First-principles data

Q: What does PET-OMat-S+D3(BJ) (machine-learned potential) give for InGa3Se3S (P3m1) (at 4 GPa) (remark: without LO-TO splitting)?
A: The top zone-centre optical mode is 331 1/cm.

Q: What does GGA-PBEsol give for SrTiO3 (P4mm) (remark: doubtful; without LO-TO splitting)?
A: The top zone-centre optical mode is 545 1/cm.
When SrTiO3 (cubic perovskite, Pm-3m) is measured, the highest zone-centre phonon is 546 cm⁻¹ (earlier experimental reports).

Task: estimate the GGA-PBE result for La2SSe2 (P-6m2) (under biaxial strain of -0.5% in the (10-10) plane) (remark: without LO-TO splitting).
Answer: top zone-centre optical mode 304 1/cm

Task: estimate the GGA-PBEsol result for TaRu (Pm-3m) (in the ZrRu lattice) (remark: without LO-TO splitting).
Answer: top zone-centre optical mode 98 1/cm

Task: estimate the GGA-PBE result for a sheet of InGaS2 (remark: without LO-TO splitting).
Answer: top zone-centre optical mode 320 1/cm

Q: What does PBE+D3(BJ) give for CuBr-IV (+2.25% biaxial strain in (001), no Poisson relaxation) (remark: doubtful: a control may not isolate what it is meant to, or may not be quite as described; without LO-TO splitting)?
A: The top zone-centre optical mode is 162 1/cm.
In the lab, unstrained CuBr (F-43m) shows a highest zone-centre phonon of 135 cm⁻¹ (77 K, inelastic neutron scattering).

Task: estimate the r²SCAN result for ZrHfO4 (P2/c) (remark: without LO-TO splitting).
Answer: top zone-centre optical mode 798 1/cm

Q: What does GGA-PBE give for Al3BP2As2 (Pmm2) (remark: without LO-TO splitting)?
A: The top zone-centre optical mode is 591 1/cm.

Q: What does MACE-MPA-0 (machine-learned potential) give for HgCdSe2 (P3m1) (at 4 GPa) (remark: without LO-TO splitting)?
A: The top zone-centre optical mode is 183 1/cm.

Q: What does r²SCAN give for ordered Ge0.875Si0.125 (Amm2) (+2.25% shear, axes [001] and [100]) (remark: without LO-TO splitting)?
A: The top zone-centre optical mode is 399 1/cm.

Task: estimate the MACE-MPA-0 (machine-learned potential) result for GeHfO4 (F-43m) (remark: without LO-TO splitting).
Answer: top zone-centre optical mode 914 1/cm

Q: What does PET-OMat-S (machine-learned potential) give for MnHgSSe (R3m) (remark: not the ground state; without LO-TO splitting)?
A: The top zone-centre optical mode is 277 1/cm.

Q: What does EAM (force field) give for 4H-Cu (P63/mmc) (under uniaxial strain of +1% in the [11-20] direction) (remark: without LO-TO splitting)?
A: The top zone-centre optical mode is 259 1/cm.

Q: What does GGA-PBE give for wurtzite GaN (P63mc) (under biaxial strain of +1.2% in the (0001) plane) (remark: without LO-TO splitting)?
A: The top zone-centre optical mode is 644 1/cm.
As measured, unstrained GaN (P63mc) has a highest zone-centre phonon of 692 cm⁻¹ (300 K, inelastic x-ray scattering).

Q: What does PET-MAD-S 1.6 (machine-learned potential) give for ZrTi3Si4 (Cc) (remark: without LO-TO splitting)?
A: The top zone-centre optical mode is 469 1/cm.

Q: What does PET-OMAD-S (machine-learned potential) give for dhcp Al (under an applied pressure of 6 GPa) (remark: without LO-TO splitting)?
A: The top zone-centre optical mode is 364 1/cm.

Task: estimate the PET-OMat-S (machine-learned potential) result for ZrTa3C4 (C2/m) (remark: without LO-TO splitting).
Answer: top zone-centre optical mode 643 1/cm

Task: estimate the SevenNet-l3i5 (machine-learned potential) result for Nb2PtNiSi2 (P21/m) (remark: without LO-TO splitting).
Answer: top zone-centre optical mode 395 1/cm

Task: estimate the non-SCC DFTB (tight binding) result for zinc-blende SiC (under uniaxial strain of -0.5% in the [001] direction) (remark: without LO-TO splitting).
Answer: top zone-centre optical mode 764 1/cm
In experiments on unstrained SiC (3C (zinc blende), F-43m), the highest zone-centre phonon is 797.5 cm⁻¹ (292 K, FTIR reflectance).

Task: estimate the GGA-PBE result for PbSbAsO6 (P312) (+2% biaxial strain in (0001), no Poisson relaxation) (remark: without LO-TO splitting).
Answer: top zone-centre optical mode 633 1/cm

Q: What does r²SCAN give for AlB2-type ThAl2 (under uniaxial strain of +1.2% in the [0001] direction) (remark: without LO-TO splitting)?
A: The top zone-centre optical mode is 401 1/cm.

Q: What does SevenNet-l3i5 (machine-learned potential) give for Sn5Ge4C (R3m) (remark: without LO-TO splitting)?
A: The top zone-centre optical mode is 436 1/cm.

Task: estimate the DFT-LDA result for In2AlBi3 (P3m1) (remark: without LO-TO splitting).
Answer: top zone-centre optical mode 281 1/cm

Q: What does GGA-PBEsol give for a 2D sheet of WS2 (in-plane strain: -2%, biaxial) (remark: without LO-TO splitting)?
A: The top zone-centre optical mode is 451 1/cm.

Task: estimate the PET-OMAD-S (machine-learned potential) result for GeBi2Se2Te2 (I-4m2) (remark: without LO-TO splitting).
Answer: top zone-centre optical mode 132 1/cm

Q: What does SevenNet-0 (machine-learned potential) give for LuSbBi (C2) (remark: without LO-TO splitting)?
A: The top zone-centre optical mode is 105 1/cm.

Q: What does MACE-MPA-0+D3(BJ) (machine-learned potential) give for La2Si2O7 (Fd-3m) (under uniaxial strain of -0.8% in the [001] direction) (remark: without LO-TO splitting)?
A: The top zone-centre optical mode is 688 1/cm.

Q: What does GFN1-xTB (tight binding) give for ordered Mo0.75W0.25S2 (Pmm2) (remark: doubtful: it relaxed to a cell whose proportions differ from the given one's by over 8%; without LO-TO splitting)?
A: The top zone-centre optical mode is 429 1/cm.

Task: estimate the GGA-PBE result for KSn2AsBr2 (P-6m2) (remark: without LO-TO splitting).
Answer: top zone-centre optical mode 152 1/cm

Q: What does MACE-MPA-0 (machine-learned potential) give for Zr3VCN3 (Amm2) (remark: without LO-TO splitting)?
A: The top zone-centre optical mode is 551 1/cm.

Task: estimate the MACE-MPA-0 (machine-learned potential) result for YInN2 (R-3m) (remark: without LO-TO splitting).
Answer: top zone-centre optical mode 471 1/cm

Task: estimate the optB88-vdW result for zinc-blende GaAs (F-43m) (+3% biaxial strain in the (001) plane, other dimensions held) (remark: without LO-TO splitting).
Answer: top zone-centre optical mode 236 1/cm
As measured, unstrained GaAs (F-43m) has a highest zone-centre phonon of 268.2 cm⁻¹ (far-infrared ellipsometry).